| Crystal | Space group | Case | Functional | Volume per atom [Å³/atom] | measured |
|---|---|---|---|---|---|
| Ge3Si | R3m | - | Tersoff (force field) | 22 | - |
| Tl$_{2}$Ge$_{2}$Cl$_{3}$Br$_{3}$ | P-4m2, tetragonal | at p = 0.5 GPa | PBEsol | 29 | - |
| GaAlBAs$_{3}$ | P3m1, trigonal | ε$_{biax}$ = +1.6% in the (0001) plane | SevenNet-0 (machine-learned potential) | 20 | - |
| SnGe$_{4}$Pb | P3m1, trigonal | - | PET-OMat-S (machine-learned potential) | 29 | - |
| CuSe | Fm-3m, cubic | - | PBE | 17 | CuSe (P63/mmc): volume = 19.31 Å³/atom (diffraction) |
| Sr$_{3}$Zr$_{3}$Co$_{2}$Ni$_{2}$ | Cm, monoclinic | ε$_{biax}$ = +1% in the (100) plane | PBEsol | 23 | - |
| InLiO | P4/mmm, tetragonal | - | SevenNet-0 (machine-learned potential) | 14 | - |
| cubic perovskite CsPbBr$_{3}$ | - | ε$_{biax}$ = -2% in the (111) plane | AM05 | 41 | unstrained CsPbBr3 (Pm-3m): volume = 40.45 Å³/atom (diffraction) |
| Yb$_{2}$SO | P4/mmm, tetragonal | ε$_{biax}$ = -1% in the (001) plane | r2SCAN | 17 | - |
| rock-salt TlBr | Fm-3m, cubic | - | PBE | 40 | TlBr (Pm-3m): volume = 31.52 Å³/atom (diffraction) |
| SbSeI | Pnma, orthorhombic | uniaxial [100] strain of +1% | PET-OMAD-S+D3(BJ) (machine-learned potential) | 28 | unstrained SbSeI (Pnma): volume = 31.15 Å³/atom (diffraction) |
| Sn$_{2}$NF$_{4}$Cl | Pmmm, orthorhombic | - | PBEsol | 20 | - |
| cubic PbTiO$_{3}$ | - | - | RPBE | 13 | PbTiO3 (P4mm): volume = 12.68 Å³/atom (298 K, diffraction) |
| Ca$_{2}$ZrSnO$_{6}$ | P4/mmm, tetragonal | - | MACE-MPA-0 (machine-learned potential) | 14 | - |
| cubic perovskite PbSnO$_{3}$ | Pm-3m, cubic | - | r2SCAN | 14 | PbSnO3 (Fd-3m): volume = 15.39 Å³/atom (diffraction) |
| B$_{2}$NP | P-6m2, hexagonal | - | vdW-DF | 14 | - |
| ScPb$_{2}$NbO$_{6}$ | Amm2, orthorhombic | - | MACE-MPA-0 (machine-learned potential) | 15 | - |
| W$_{3}$NbS$_{4}$Te$_{4}$ | P3m1, trigonal | ε$_{biax}$ = +1.2% in the (0001) plane | PBE+D3(BJ) | 21 | - |
| Al$_{6}$N$_{5}$P | Cm, monoclinic | ε$_{biax}$ = -1% in the (001) plane | PBE | 12 | - |
| Sc2MnS4Cl2 | I4/mmm | - | PET-OMat-S (machine-learned potential) | 29 | - |
| Ca2SrP2O8 | R-3m | +3.6% uniaxial strain along [0001] | PET-OMAD-S (machine-learned potential) | 12 | - |
| Si$_{3}$GeO$_{8}$ | C2, monoclinic | - | PBE | 15 | - |
| BeSc$_{2}$P$_{2}$S | P-6m2, hexagonal | - | PBE | 21 | - |
| Fe$_{2}$Co$_{3}$Pt | Cmmm, orthorhombic | ε$_{biax}$ = -1% in the (001) plane | EAM (force field) | 11 | - |
| β-Si$_{3}$N$_{4}$ | - | ε$_{biax}$ = +0.75% in the (0001) plane | PBEsol | 11 | unstrained Si3N4 (P63/m): volume = 10.39 Å³/atom (150 K, diffraction) |
| Cd2SeSO8 | Amm2 | +1.6% biaxial strain in the (001) plane | PBE | 15 | - |
| LuPO$_{4}$ | P6$_{2}$22, hexagonal | - | MACE-MPA-0 (machine-learned potential) | 14 | LuPO4 (I41/amd): volume = 11.45 Å³/atom (diffraction) |
| β′-MgAg | - | ε$_{biax}$ = -1.5% in the (111) plane | EAM (force field) | 19 | unstrained MgAg (Pm-3m): volume = 17.64 Å³/atom (diffraction) |
| anatase-type SnO$_{2}$ | - | - | MACE-MPA-0 (machine-learned potential) | 14 | SnO2 (P42/mnm): volume = 11.97 Å³/atom (diffraction) |
| GeSiSb$_{2}$Cl$_{2}$ | Pmm2, orthorhombic | - | PBE+D3(BJ) | 29 | - |
| w-BN | P6$_{3}$mc, hexagonal | - | MACE-MPA-0+D3(BJ) (machine-learned potential) | 6 | BN (F-43m): volume = 5.91 Å³/atom (diffraction) |
| rock-salt HfC | Fm-3m, cubic | - | r2SCAN | 13 | - |